Calculated properties

Hf2ZrGeO8 (space group I-42m) | DFT-r2SCAN | cell volume per atom: 10.9 Å^3/atom
Hf2InNb (space group P4/mmm) | DFT-r2SCAN | cell volume per atom: 20.9 Å^3/atom
La2SnSe (space group R-3m) | DFT-r2SCAN | cell volume per atom: 32.5 Å^3/atom
CaHK3O8P2 (space group Cm) | HSE06+D3 | cell volume per atom: 13.5 Å^3/atom
Mg3S2Se (space group P-3m1) | r²SCAN+rVV10 | cell volume per atom: 18.4 Å^3/atom
In2LaPd2 (space group P21/m) | DFT-r2SCAN | cell volume per atom: 23.0 Å^3/atom
bismuth trifluoride (space group Pnma), NSP calculation | r²SCAN+rVV10 | cell volume per atom: 13.2 Å^3/atom; vs experiment: BiF3 (Fm-3m): volume 12.09 Å³/atom (295 K, diffraction)
Al8W3 (space group C2/m) | DFT-r2SCAN | cell volume per atom: 14.9 Å^3/atom
4H-silicon carbide (space group P63mc) | DFT-r2SCAN | cell volume per atom: 10.3 Å^3/atom; vs experiment: SiC (R3m): volume 10.33 Å³/atom (diffraction)
Th2IrAu (space group R-3m) | DFT-r2SCAN | cell volume per atom: 26.8 Å^3/atom
wulfenite (PbMoO4) (space group I41/a) | r²SCAN+rVV10 | cell volume per atom: 14.7 Å^3/atom; vs experiment: volume 14.90 Å³/atom (diffraction)
Sc3Se2S2 (space group C2/m) | r²SCAN+rVV10 | cell volume per atom: 21.0 Å^3/atom
AsF6In (space group R-3) | r²SCAN+rVV10 | cell volume per atom: 14.4 Å^3/atom
Ag2CdSSiTe3 (space group Cm) | HSEsol | cell volume per atom: 27.9 Å^3/atom
Ta4N5 (space group I4/m) | r²SCAN+rVV10 | cell volume per atom: 11.1 Å^3/atom
lithium calcium silicate (space group I-42m) | r²SCAN+rVV10 | cell volume per atom: 10.1 Å^3/atom; vs experiment: volume 10.33 Å³/atom (diffraction)